Computed values

- NiAgCu2In2 (#187): SevenNet-0 (machine-learned potential) (remark: without LO-TO splitting) highest-frequency Γ mode without LO–TO splitting 200 cm^-1
- NiTeO3 (Pnma): PBE+U volume per atom 12.0 Å3/atom
- CaPbTi2O6 (#123), at a pressure of 2 GPa: PBEsol+U computed E_gap 1.85 eV
- WMo3S8 (#187), biaxially strained by -1% in the (0001) plane: GFN1-xTB (tight binding) (remark: doubtful: it relaxed to a cell whose proportions differ from the given one's by over 8%) effective mass of electrons 1.00 m_e
- La2Sb (#139), biaxially strained by -0.8% in the (001) plane: PBEsol volume per atom 31.0 Å3/atom [experimental value: unstrained La2Sb (I4/mmm): volume = 32.32 Å³/atom (diffraction)]
- WMoP2I2 (P-6m2), at 8 GPa: LDA DOS within ~0.2 eV of E_F 0.467 states/eV per atom
- LaPd2Ge2 (#139), at a pressure of 8 GPa: PBEsol volume per atom 18.1 Å3/atom
- tungsten dinitride (#227), ε_[001] = +1.5%, uniaxial: PBE (remark: doubtful) average electronic part of the relative permittivity 12.19, n_avg (long-wavelength limit, mean over directions) 3.491
- TiTaMo2 (Pmmm): PET-OMAD-S (machine-learned potential) (remark: without LO-TO splitting) highest-frequency Γ mode without LO–TO splitting 288 cm^-1
- Ti3C2Ge (#194), biaxially strained by -0.75% in the (0001) plane: PBEsol lattice strain perpendicular to the (0001) planes 0.425 %
- B1 gallium nitride, biaxially strained by -4.5% in the (001) plane: PBE (remark: without LO-TO splitting) highest-frequency Γ mode without LO–TO splitting 406 cm^-1 [experimental value: unstrained GaN (F-43m): highest zone-centre phonon = 552 cm⁻¹]
- BaSrZr2O6 (#25): SevenNet-0 (machine-learned potential) G_H 74.73 GPa, VRH Young's modulus 191.1 GPa, Hill-averaged Poisson ratio 0.278, longitudinal sound velocity v_l (polycrystalline) 6.638 km/s, polycrystalline shear wave velocity 3.678 km/s, Θ_D (elastic) 493.2 K
- Ru3VO6 (#146): CHGNet 0.3.0 (machine-learned potential) volume per atom 10.6 Å3/atom
- HfVW2Si4 (Pmm2): PBEsol volume per atom 14.9 Å3/atom
- tin diselenide, two-dimensional structure, in the SnS2 lattice: HSEsol computed minimum direct band gap 1.762 eV
- double perovskite ScPb2SbO6: PBE (remark: doubtful) harmonic average of the effective mass of holes over crystal directions 1.619 m_e